How well do first-principles methods describe C7H5Cl2O2Re (P21/m)?

### Volume
| source | value | notes |
|---|---|---|
| lab | 13.45 Å³/atom | 293 K, diffraction |
| r²SCAN+rVV10 | 12.52 Å³/atom | calculated |